Simulation summary

## Hf3TiO8 in P-43m
PBE results
m_e*: 2.22 mₑ

## MgZn5O6 in R3, +3% biaxial strain in the (10-10) plane, other dimensions held
PBEsol results
m_e*: 0.17 mₑ

## strontium titanium trioxide (SrTiO3) in Imma, -2.4% biaxial strain in the (001) plane, other dimensions held
LDA results
m_e*: 0.56 mₑ
measured: SrTiO3 (Pm-3m): electron mass = 1.5 mₑ (a cyclotron mass, at a low temperature, by quantum oscillations, on electron-doped single crystals)

## LaBiAl2O6 in P4/mmm
r2SCAN+D3(BJ)-ATM results
m_e*: 0.44 mₑ

## HfZrS4 in C2/m, +1% biaxial strain in the (100) plane
PBE+D3(BJ) results
remark: doubtful
m_e*: 0.63 mₑ

## LaScTa2O8 in P2
PBEsol results
m_e*: 2.36 mₑ

## β-bismuth(I) iodide
r2SCAN+rVV10 results
m_e*: 0.20 mₑ
measured: electron mass = 0.15 m_e (2.6e+18 carriers per cm³, in the basal plane, Shubnikov-de Haas cyclotron mass)

## CdInS2Br in C2/m
PBE+D3(BJ) results
m_e*: 0.49 mₑ

## Na2BiSbO6 in R3
r2SCAN results
m_e*: 0.64 mₑ

## LuGaAl2S6 in R3
PBE results
m_e*: 0.26 mₑ

## Pb2TiSnO6 in Pmm2
PBEsol results
m_e*: 0.58 mₑ

## Al3InN4 in Pm-3m, at 6 GPa
r2SCAN results
m_e*: 0.37 mₑ

## Pb2P2S7 in C2, +1% uniaxial strain along [001], other dimensions held
PBEsol results
remark: doubtful
m_e*: 1.11 mₑ

## Sr4HgSnS6 in P-3m1
PBE results
m_e*: 0.48 mₑ

## HfMoO5 in I4mm
LAK results
remark: doubtful
m_e*: 0.51 mₑ

## Cd2STe in P-4m2
r2SCAN results
m_e*: 0.10 mₑ